{"compound": "TiCo6Ge3Si3", "space_group": "P3m1", "system": "-2% (0001) biaxial strain", "method": "CHGNet 0.3.0 (machine-learned potential)", "volume [Å³/atom]": 12.1}
{"compound": "La2NiZnSb4", "space_group": "P-4m2", "system": "-0.8% (110) biaxial strain", "method": "PBEsol", "volume [Å³/atom]": 23.8}
{"compound": "Li4Rh2HgSi", "space_group": "R3m", "method": "optB88-vdW", "volume [Å³/atom]": 14.1}
{"compound": "ditantalum pentoxide (Ta2O5)", "space_group": "Pmmn", "system": "-1% (100) biaxial strain", "method": "PET-MAD-S 1.6 (machine-learned potential)", "volume [Å³/atom]": 13.6, "experimental value": "unstrained Ta2O5 (Pmmm): volume = 12.73 Å³/atom (diffraction)"}
{"compound": "LaFe3In6", "space_group": "Pmmn", "method": "PBE", "volume [Å³/atom]": 21.3}
{"compound": "CaBe2As2", "space_group": "P-3m1", "system": "-1% uniaxial strain along [0001]", "method": "r²SCAN", "volume [Å³/atom]": 17.6}
{"compound": "In", "space_group": "I4/mmm", "system": "at 2 GPa", "method": "r²SCAN", "volume [Å³/atom]": 25.2, "experimental value": "In (I4/mmm) at ambient pressure: volume = 25.49 Å³/atom (diffraction)"}
{"compound": "HfNb3C2N2", "space_group": "P-6m2", "method": "MACE-MPA-0 (machine-learned potential)", "volume [Å³/atom]": 11.3}
{"compound": "Mn6GaSn", "space_group": "P-6m2", "system": "-0.8% uniaxial strain parallel to [0001]", "method": "MACE-MPA-0 (machine-learned potential)", "volume [Å³/atom]": 13.2}
{"compound": "CsHg4As3", "space_group": "P4/mmm", "method": "PBEsol", "remark": "doubtful: it relaxed to a cell whose proportions differ from the given one's by over 8%", "volume [Å³/atom]": 25.1}
{"compound": "A-type lutetium sesquioxide", "space_group": "P-3m1", "system": "+1.5% (0001) biaxial strain", "method": "PET-OMat-S (machine-learned potential)", "volume [Å³/atom]": 12.8, "experimental value": "unstrained Lu2O3 (I213): volume = 13.94 Å³/atom (diffraction)"}
{"compound": "LiRhIn2", "space_group": "Fm-3m", "method": "rSCAN", "volume [Å³/atom]": 16.9}
{"compound": "ordered Sn0.25Ge0.5Si0.25", "space_group": "Cm", "method": "PET-OMat-S (machine-learned potential)", "volume [Å³/atom]": 25.8}
{"compound": "ordered HfS1.5Se0.5", "space_group": "P3m1", "system": "+3% (0001) biaxial strain", "method": "PET-OMAD-S+D3(BJ) (machine-learned potential)", "volume [Å³/atom]": 21.7}
{"compound": "ordered Hg0.5Zn0.5Te", "space_group": "P3m1", "method": "PBEsol", "volume [Å³/atom]": 31.3}
{"compound": "HfWN2", "space_group": "P-6m2", "method": "SevenNet-0 (machine-learned potential)", "volume [Å³/atom]": 10.3}
{"compound": "chalcopyrite silver aluminium diselenide", "method": "PBE+D3(BJ)", "volume [Å³/atom]": 24.5, "experimental value": "volume = 23.83 Å³/atom (diffraction)"}
{"compound": "ordered ZnSn0.5Si0.5O3", "space_group": "R3", "system": "+2.4% (0001) biaxial strain", "method": "rigid-ion Morse (force field)", "volume [Å³/atom]": 10.5}
{"compound": "Mg2CdZn3O6", "space_group": "P3m1", "system": "+1% (11-20) biaxial strain", "method": "PBE", "volume [Å³/atom]": 10.7}
{"compound": "W2IrAg", "space_group": "Pmm2", "method": "PBE", "volume [Å³/atom]": 15.7}
{"compound": "ScY2AlN4", "space_group": "Cmmm", "method": "r²SCAN", "volume [Å³/atom]": 12.7}
{"compound": "WSSe", "space_group": "P-3m1", "system": "P-3m1 order with 0% unlike pairs", "method": "PBE+D3(BJ)", "volume [Å³/atom]": 18.6}
{"compound": "ordered Sn0.125Si0.875", "space_group": "Cm", "method": "PET-OMAD-S (machine-learned potential)", "volume [Å³/atom]": 21.6}
{"compound": "TaSbS5", "space_group": "I4mm", "method": "PBE", "volume [Å³/atom]": 36.4}
{"compound": "B2 CuZn", "method": "PET-OMAD-S (machine-learned potential)", "volume [Å³/atom]": 12.3, "experimental value": "volume = 12.77 Å³/atom (diffraction)"}
{"compound": "AgCu3Ni2Sn2", "space_group": "Amm2", "system": "at 12 GPa", "method": "MACE-MPA-0 (machine-learned potential)", "volume [Å³/atom]": 13.5}
{"compound": "SnGe", "space_group": "Fmmm", "system": "+4.5% biaxial strain in the (001) plane", "method": "PBEsol", "volume [Å³/atom]": 23.2}
{"compound": "BaSc2SnO6", "space_group": "R32", "method": "PBE", "volume [Å³/atom]": 13.9}
{"compound": "PbSi3C2Ge2", "space_group": "Pm", "method": "PBE", "volume [Å³/atom]": 17.5}
{"compound": "PdCu5Sn2", "space_group": "Pm", "method": "SevenNet-0 (machine-learned potential)", "volume [Å³/atom]": 14.8}
{"compound": "3R-moly disulfide", "space_group": "R3m", "method": "GFN1-xTB (tight binding)", "remark": "doubtful: it relaxed to a cell whose proportions differ from the given one's by over 8%", "volume [Å³/atom]": 17.8, "experimental value": "volume = 17.68 Å³/atom (diffraction)"}
{"compound": "Ga3AlP4", "space_group": "Cm", "method": "PET-MAD-S 1.6 (machine-learned potential)", "volume [Å³/atom]": 20.3}